Computed values

According to PBEsol, a sheet of BiSb3Te6 has an EA of 4.01 eV.
According to r²SCAN, cubic InSn3 intermetallic (#225) (uniaxial [111] strain of -0.8%) has a mean atomic volume of 27.2 Å³/atom.
According to MACE-MPA-0 (machine-learned potential), Ca2TiPbO6 (Fm-3m) has a mean atomic volume of 13.5 Å³/atom.
At the SevenNet-0 (machine-learned potential) level, monoclinic ordered NiGe0.5Si0.5 (#11) (biaxial ε_∥ = +1%, (001) plane) shows an energy relative to the unstrained structure of 1.034 meV per atom and a mean biaxial stress (tension positive) of 1.272 GPa.
According to PBE, hexagonal manganese telluride (#194) (at 3 gigapascals) (remark: doubtful) has an electronic density of states near the Fermi level (within about 0.2 eV) of 0.471 states/eV per atom.
At the LDA level, rock-salt BaTe (Fm-3m) shows a B_0 of 35 GPa. Measurements on it find a bulk modulus of 34.1 GPa (298 K, isothermal).
At the PET-OMAD-S+D3(BJ) (machine-learned potential) level, rock salt lithium bromide shows a Hill-averaged shear modulus G_H of 22.37 GPa, an E_Hill of 53.98 GPa, an elastic stiffness c11 of 62.59 GPa, an elastic stiffness c12 of 14.64 GPa, an elastic stiffness c44 of 21.36 GPa and a ν_VRH of 0.206. Measurements on it find a shear modulus of 14.7 GPa (rock salt, 300 K, Hill average of single-crystal elastic constants, ultrasonic pulse), a Young's modulus of 37.67 GPa (NaCl structure, polycrystal, 298 K, Voigt-Reuss-Hill average of single-crystal constants, from single-crystal elastic constants), a C11 of 39.2 GPa (300 K), a C12 of 18.9 GPa (NaCl type, single crystal, 300 K, adiabatic), a C44 of 19.1 GPa (rock salt, single crystal) and a Poisson's ratio of 0.267 (single crystal, 300 K).
At the PET-OMAD-S+D3(BJ) (machine-learned potential) level, monoclinic Al1 As5 Ga7 P3 (#8) (biaxial ε_∥ = +1.6%, (001) plane) shows a mean atomic volume of 21.5 Å³/atom.